{"formula": "K3F2", "sg": "P-3m1, trigonal", "xc": "r²SCAN+rVV10", "formation energy [eV/atom]": -2.3}
{"formula": "AgHgGaSe3", "sg": "Cc", "xc": "r²SCAN+rVV10", "formation energy [eV/atom]": -0.4}
{"formula": "NiGeSi2P4", "sg": "I-42m, tetragonal", "xc": "r2SCAN", "formation energy [eV/atom]": -0.2}
{"formula": "CuAuI2", "sg": "I-42d, tetragonal", "xc": "r²SCAN+rVV10", "formation energy [eV/atom]": 0.0}
{"formula": "orthorhombic praseodymium scandate", "xc": "LDA", "formation energy [eV/atom]": -3.8}
{"formula": "monoclinic gallium(III) selenide", "xc": "r²SCAN+D4", "formation energy [eV/atom]": -0.7, "experiment": "Ga2Se3 (phase not stated): formation enthalpy = -406 kJ/mol (298 K, emf cell)"}
{"formula": "TiMoSi4", "sg": "F222, orthorhombic", "xc": "r2SCAN", "formation energy [eV/atom]": -0.5}
{"formula": "AuTe2Cl", "sg": "Cmcm, orthorhombic", "xc": "r²SCAN+rVV10", "formation energy [eV/atom]": -0.3}
{"formula": "Cs3CuPdS4", "sg": "Cmc2_1, orthorhombic", "xc": "r²SCANh", "formation energy [eV/atom]": -0.9}
{"formula": "LiB6C", "sg": "Amm2, orthorhombic", "xc": "r2SCAN", "formation energy [eV/atom]": -0.2}
{"formula": "Ba3Ag2", "sg": "Cmmm", "xc": "r2SCAN", "formation energy [eV/atom]": -0.2}
{"formula": "LiNbRu2", "sg": "Fm-3m, cubic", "xc": "r2SCAN", "formation energy [eV/atom]": -0.1}
{"formula": "Be5Al3B4", "sg": "I-42m", "xc": "r2SCAN", "formation energy [eV/atom]": -0.1}
{"formula": "demicheleite-(Br) (bismuth sulfobromide)", "xc": "optB86b-vdW", "formation energy [eV/atom]": -0.6, "experiment": "formation enthalpy = -168.2 kJ/mol (powder, 298 K, decomposition pressure measurements)"}
{"formula": "MnSbS2Br", "sg": "C2/m, monoclinic", "xc": "r²SCAN+rVV10", "formation energy [eV/atom]": -0.8}
{"formula": "ZnAl2GeO6", "sg": "R3, rhombohedral", "xc": "r2SCAN", "formation energy [eV/atom]": -2.5}
{"formula": "InCrF4", "sg": "P4/mmm", "xc": "r2SCAN", "formation energy [eV/atom]": -2.6}
{"formula": "NaNbWO6", "sg": "Cm, monoclinic", "case": "no spin", "xc": "r2SCAN", "formation energy [eV/atom]": -2.5}
{"formula": "NaCaCu2N2", "sg": "P-4m2, tetragonal", "xc": "r2SCAN", "formation energy [eV/atom]": -0.3}
{"formula": "K2Na2BaP2", "sg": "R-3m, rhombohedral", "xc": "r²SCAN+rVV10", "formation energy [eV/atom]": -0.6}
{"formula": "Rb4AgPbBi2", "sg": "Pma2, orthorhombic", "xc": "r²SCAN+rVV10", "formation energy [eV/atom]": -0.4}
{"formula": "Be2P2O7", "sg": "C2", "xc": "r²SCAN+rVV10", "formation energy [eV/atom]": -2.7}
{"formula": "Pd2CuZn", "sg": "Fm-3m, cubic", "xc": "r2SCAN", "formation energy [eV/atom]": -0.4}
{"formula": "Rb2Ba2Pt", "sg": "R-3m, rhombohedral", "xc": "r²SCAN+rVV10", "formation energy [eV/atom]": -0.4}
{"formula": "Li2BC", "sg": "R-3m, rhombohedral", "xc": "r2SCAN", "formation energy [eV/atom]": -0.3}
{"formula": "Li3Pt2H3", "sg": "I4/mmm, tetragonal", "xc": "PBEsol", "formation energy [eV/atom]": -0.5}
{"formula": "CdSb2O6", "sg": "P-31m", "xc": "r²SCAN+rVV10", "formation energy [eV/atom]": -1.6}
{"formula": "SrAu", "sg": "Cmcm", "xc": "r2SCAN", "formation energy [eV/atom]": -0.8}
{"formula": "AuNbS2", "sg": "P6_3/mmc, hexagonal", "xc": "r2SCAN", "formation energy [eV/atom]": -1.0}
{"formula": "Ge2Se3", "sg": "P2_1, monoclinic", "xc": "r²SCAN+rVV10", "formation energy [eV/atom]": -0.2}
{"formula": "Zr4PdZn", "sg": "I422", "xc": "r2SCAN", "formation energy [eV/atom]": -0.3}
{"formula": "RbPb2SbTe", "sg": "R3m, rhombohedral", "xc": "r²SCAN+rVV10", "formation energy [eV/atom]": -0.5}